DFT-r2SCAN predicts that the (001) facet of SrSm₂Mo₄O₁₆ (space group C2/c) (atoms: as cut) (remark: 4f levels left out) has an ionisation potential from a semi-local functional of 4.49 eV and a semilocal electron affinity χ = E_vac − EC of 0.65 eV.
DFT-r2SCAN predicts that the (100) facet of thorium germanate (ThGeO₄) (space group I4₁/amd) (against: GaAs) has an ionisation potential from a semi-local functional of 7.57 eV and a semilocal electron affinity χ = E_vac − EC of 2.87 eV.
r²SCAN+rVV10 gives the (102) facet of kesterite Cu₂BeSnS₄ an ionisation potential from a semi-local functional of 5.61 eV and a semilocal electron affinity χ = E_vac − EC of 4.70 eV.
r²SCAN+rVV10 predicts that the (010) facet of Ta₃Sb₅O₁₅ (space group Pnc2) (atoms: as cut) (remark: a learned potential puts a cut that couldn't be used 0.12 J/m² lower) has an ionisation potential from a semi-local functional of 7.57 eV and a semilocal electron affinity χ = E_vac − EC of 5.30 eV.
r²SCAN+rVV10 predicts that the (100) facet of SrSnO₂ (space group Pmmn) (against: water) has an ionisation potential from a semi-local functional of 4.52 eV and a semilocal electron affinity χ = E_vac − EC of 3.19 eV.
r²SCAN+rVV10 gives the (110) facet of AgCdAlTe₃ (space group C222₁) an ionisation potential from a semi-local functional of 5.16 eV and a semilocal electron affinity χ = E_vac − EC of 3.70 eV.
r²SCAN+rVV10 predicts that the (001) facet of KAlTe₂ (space group C2/c) has an ionisation potential from a semi-local functional of 4.99 eV and a semilocal electron affinity χ = E_vac − EC of 2.51 eV.
r²SCAN+rVV10 predicts that the (101̄4) facet of layered lithium chromium oxide (space group R3̄m) has an ionisation potential from a semi-local functional of 4.41 eV and a semilocal electron affinity χ = E_vac − EC of 1.45 eV.
r²SCAN+rVV10 gives the (100) surface of Ca3Al3N5 (space group P-1) an ionisation potential from a semi-local functional of 3.89 eV and a semilocal electron affinity χ = E_vac − EC of 0.73 eV.
r²SCAN+rVV10 gives the (110) facet of lead(II) chloride (PbCl₂) (space group Fm3̄m) (atoms: as cut) an ionisation potential from a semi-local functional of 6.58 eV and a semilocal electron affinity χ = E_vac − EC of 2.83 eV.
Experimentally, the (110) surface of ZnTe (F-43m) has an ionisation energy of 5.76 eV ((110) face). Experimentally, ZnTe (cubic, F-43m) has an electron affinity of 3.53 eV (298 K). r²SCAN+rVV10 gives the (110) facet of zinc telluride (ZnTe) (against: water) an ionisation potential from a semi-local functional of 5.36 eV and a semilocal electron affinity χ = E_vac − EC of 3.53 eV.
r²SCAN+rVV10 gives the (100) facet of Hg₂CdSeS₂ (space group Cmc2₁) (atoms: as cut) an ionisation potential from a semi-local functional of 5.55 eV and a semilocal electron affinity χ = E_vac − EC of 5.30 eV.
r²SCAN+rVV10 gives the (001) facet of ScIn₃S₆ (space group I4₁/amd) an ionisation potential from a semi-local functional of 6.30 eV and a semilocal electron affinity χ = E_vac − EC of 5.03 eV.
r²SCAN+rVV10 gives the (001) surface of Sn5(BF4)F9 (space group P21/c) an ionisation potential from a semi-local functional of 6.72 eV and a semilocal electron affinity χ = E_vac − EC of 2.52 eV.
r²SCAN+rVV10 gives the (112̄0) facet of Mg₃MoO₆ (space group R3̄) (remark: edges about 0.5 eV higher on a face of like energy) an ionisation potential from a semi-local functional of 6.75 eV and a semilocal electron affinity χ = E_vac − EC of 3.99 eV.
r²SCAN+rVV10 gives the (111) facet of Sm₃BiO₆ (space group Ia3̄) (remark: 4f levels left out) an ionisation potential from a semi-local functional of 4.84 eV and a semilocal electron affinity χ = E_vac − EC of 2.07 eV.
DFT-r2SCAN predicts that the (110) facet of zinc tantalate (ZnTa₂O₆) (space group P4₂/mnm) (atoms: as cut, against: SiC) has an ionisation potential from a semi-local functional of 8.36 eV, a semilocal electron affinity χ = E_vac − EC of 4.91 eV, a CBO relative to cubic SiC (no hybrid functional) of -0.43 eV, a hole barrier height from cubic SiC without a hybrid functional of 2.16 eV and a minimum barrier height (electron or hole) from cubic SiC in semilocal DFT of -0.43 eV.
r²SCAN+rVV10 predicts that the (010) surface of ZnBeSi2N4 (space group Pc) (against: TiO2) (remark: about 0.4 eV less on a face of like energy) has an ionisation potential from a semi-local functional of 6.76 eV and a semilocal electron affinity χ = E_vac − EC of 1.53 eV.
r²SCAN+rVV10 gives the (010) facet of orthorhombic LGSe (atoms: as cut) an ionisation potential from a semi-local functional of 5.79 eV and a semilocal electron affinity χ = E_vac − EC of 3.05 eV.
r²SCAN+rVV10 predicts that the (101) facet of RbInTe (space group Pnma) has an ionisation potential from a semi-local functional of 3.13 eV and a semilocal electron affinity χ = E_vac − EC of 2.12 eV.
r²SCAN+rVV10 predicts that the (011̄2) facet of ilmenite-type sodium bismuthate(V) (against: water) has an ionisation potential from a semi-local functional of 7.36 eV and a semilocal electron affinity χ = E_vac − EC of 5.64 eV.
r²SCAN+rVV10 gives the (0001) facet of beta-arsenic tritelluride (space group R3̄m) (against: water) an ionisation potential from a semi-local functional of 4.35 eV and a semilocal electron affinity χ = E_vac − EC of 4.27 eV.
r²SCAN+rVV10 gives the (100) surface of Dy2Te4SO14 (space group P-1) (remark: 4f levels left out) an ionisation potential from a semi-local functional of 7.99 eV and a semilocal electron affinity χ = E_vac − EC of 3.99 eV.
r²SCAN+rVV10 predicts that the (100) facet of pyrochlore lanthanum stannate has an ionisation potential from a semi-local functional of 4.77 eV and a semilocal electron affinity χ = E_vac − EC of 1.21 eV.
DFT-r2SCAN gives the (10-14) surface of Mg2SeS (space group R-3m) an ionisation potential from a semi-local functional of 5.24 eV and a semilocal electron affinity χ = E_vac − EC of 2.58 eV.
r²SCAN+rVV10 gives the (102) facet of AgCuCdSiTe₄ (space group I4̄) (remark: a learned potential puts a cut that couldn't be used 0.06 J/m² lower) an ionisation potential from a semi-local functional of 5.08 eV and a semilocal electron affinity χ = E_vac − EC of 4.13 eV.
r²SCAN+rVV10 predicts that the (112̄0) facet of Mg₄CdTe₅ (space group P3m1) has an ionisation potential from a semi-local functional of 5.76 eV and a semilocal electron affinity χ = E_vac − EC of 3.63 eV.
DFT-r2SCAN predicts that the (0001) surface of Ba3(PO4)2 (space group R-3m) has an ionisation potential from a semi-local functional of 4.47 eV and a semilocal electron affinity χ = E_vac − EC of -1.47 eV.
r²SCAN+rVV10 predicts that the (0001) facet of apatite-type Ba₅V₃O₁₂F (atoms: as cut) has an ionisation potential from a semi-local functional of 5.19 eV and a semilocal electron affinity χ = E_vac − EC of 0.74 eV.
DFT-r2SCAN predicts that the (010) surface of BeB2C2 (space group Pmmn) (atoms: as cut) has an ionisation potential from a semi-local functional of 2.66 eV and a semilocal electron affinity χ = E_vac − EC of 2.25 eV.
r²SCAN+rVV10 predicts that the (101̄0) facet of Bi₂Si₃O₉ (space group P6₃/m) has an ionisation potential from a semi-local functional of 7.71 eV and a semilocal electron affinity χ = E_vac − EC of 3.50 eV.
r²SCAN+rVV10 gives the (010) surface of Ga4SnO8 (space group C2/m) an ionisation potential from a semi-local functional of 7.25 eV and a semilocal electron affinity χ = E_vac − EC of 4.32 eV.